First-principles data

monoclinic Au4H4S3Se [Cm, monoclinic], -1.6% biaxial strain parallel to (100) by r2SCAN+D3(BJ) -> theoretical band gap E_g 1.69 eV
trigonal Al3RhTi2 [P3m1, trigonal] by MS-PBEl -> ΔE_f -0.35 eV/atom
monoclinic BeCd2MgSe4 [Pm, monoclinic] by PET-MAD-S 1.6 (machine-learned potential) -> modulus of rigidity (Hill average) 20.03 GPa, VRH Young's modulus 53.28 GPa, Poisson's ratio from the Hill-averaged bulk and shear moduli 0.330, longitudinal wave velocity of the polycrystalline aggregate 4.070 km s⁻¹, v_t (polycrystal) 2.051 km s⁻¹, Debye temperature Θ_D from the average sound velocity 234.1 K
monoclinic Be2SSe3Zn2 [Cm, monoclinic] by PBEsol -> average volume per atom 18.7 Å³ per atom
hexagonal AlGaInN3 [P63mc, hexagonal] by r2SCAN+D4 -> one-third of the trace of the high-frequency dielectric tensor 5.685, static refractive index n(0) averaged over directions 2.384
tetragonal Cr2Pd [P4/nmm, tetragonal], P = 2 GPa by r2SCAN -> cell parameter a 2.823 Å, cell length c 9.438 Å, mass per unit volume 9.289 g/cm3, average nearest-neighbor distance ⟨d_NN⟩ 2.452 Å, mean bond length between the Cr site and its 8 nearest neighbours 2.463 Å
tetragonal Cd5SeTe4 [I-4, tetragonal] by PET-OMAD-S (machine-learned potential) -> compression modulus 42 GPa
Rb2PbZnF6 [Fm-3m] by PBEsol -> ΔE_f -2.51 eV/atom
rhombohedral InS6Sb2Sc [R3m, rhombohedral], -3% biaxial strain parallel to (0001) by r2SCAN+rVV10 -> cell parameter a 3.705 Å, cell length c 56.31 Å, mass per unit volume 4.433 g/cm3, average nearest-neighbor distance ⟨d_NN⟩ 2.597 Å, min. Sc–1NN distance 2.465 Å, first-shell Sc bond distance (max.) 2.733 Å
Cu4TiTe4 [I-42m] by r2SCAN+SOC -> m_e* 0.83 m0
Ta2TiC3 [P4/nmm] by BEEF-vdW -> ΔE_f -0.74 eV/atom
rhombohedral C2Nb3 [R3m, rhombohedral] by PBEsol -> compression modulus 247 GPa
trigonal As2BiLa3 [P-3m1, trigonal] by HSE06 -> average volume per atom 31.7 Å³ per atom
orthorhombic GeHfO8Zr2 [Cmm2, orthorhombic] by r2SCAN -> static dielectric constant κ 37.9
monoclinic AgLi2NaS4Sr2 [Cm, monoclinic] by PET-OMat-S (machine-learned potential) -> ΔE_f -1.41 eV/atom
NaMnO2 [P2/c] by MACE-MPA-0 (machine-learned potential) -> average volume per atom 11.5 Å³ per atom [experimental value: NaMnO2 (C2/m): volume = 10.70 Å³/atom (diffraction)]
NiPdAg2O4 [P2/m], +2% biaxial strain in the (001) plane by r2SCAN -> lowest zone-center optical phonon frequency (negative if imaginary) 32.64 cm⁻¹
tetragonal Co2Ge2Zr [I4/mmm, tetragonal] by LDA -> ΔE_f -0.55 eV/atom
Ca3ZnAl3Ga2 [P-62m] by LDA -> electronic density of states near the Fermi level (within about 0.2 eV) 0.415 states/eV per atom
B19 PdTi [Pmma, orthorhombic] by PET-MAD-S 1.6 (machine-learned potential) -> lowest zone-center optical phonon frequency (negative if imaginary) 86.47 cm⁻¹
tetragonal Ag2GaLuSe4 [I-4, tetragonal] by HSE06 -> ΔE_f -0.88 eV/atom
rhombohedral Al3Hf2Ru [R-3m, rhombohedral] by r2SCAN -> e-ph resistivity at room temperature (I ∥ ab) 42.94 μΩ·cm, phonon-induced electrical resistivity in the c direction at room temperature 28.01 μΩ·cm, e-ph coupling constant 0.538, electron MFP at room temperature 3.865 nm
tetragonal TeV2 [I4/mmm, tetragonal] by r2SCAN (remark: doubtful) -> (ρλ)_avg over directions 9.248 10⁻¹⁶ Ω m²
rhombohedral HgMg4S2Se3 [R3m, rhombohedral] by PBEsol (remark: doubtful) -> one-third of the trace of the high-frequency dielectric tensor 5.805, static refractive index n(0) averaged over directions 2.409
Sc2Ag2AlGa [Amm2] by MACE-MPA-0 (machine-learned potential) (remark: doubtful: the cell and its end members may not have kept one structure) -> excess enthalpy over a mechanical mixture of P-6m2 ScAgGa and P-6m2 ScAgAl -0.424 meV atom⁻¹
orthorhombic AlCaGaSe4 [Cmcm, orthorhombic] by PBEsol -> average volume per atom 25.9 Å³ per atom
trigonal H2SeSr2 [P-3m1, trigonal] by PBEsol -> direction-averaged hole mass m_h (harmonic mean) 0.516 m0, modulus of rigidity (Hill average) 26.17 GPa, VRH Young's modulus 64.58 GPa, C11 70.19 GPa, C12 20.49 GPa
rhombohedral BiSc2Se [R-3m, rhombohedral] by PET-MAD-S 1.6 (machine-learned potential) -> lowest zone-center optical phonon frequency (negative if imaginary) 113.0 cm⁻¹
tetragonal AsBi2N [P4/mmm, tetragonal] by optB88-vdW -> average volume per atom 22.7 Å³ per atom
rhombohedral HfN2VZr [R3m, rhombohedral] by r2SCAN -> (ρλ)_c 8.874 10⁻¹⁶ Ω m²
cubic CaF6Si [Fm-3m, cubic] by PBEsol (remark: without LO-TO splitting) -> highest Γ-point phonon frequency 710 cm⁻¹
hexagonal AsBa2SnZn2 [P-6m2, hexagonal] by AM05 -> average volume per atom 28.5 Å³ per atom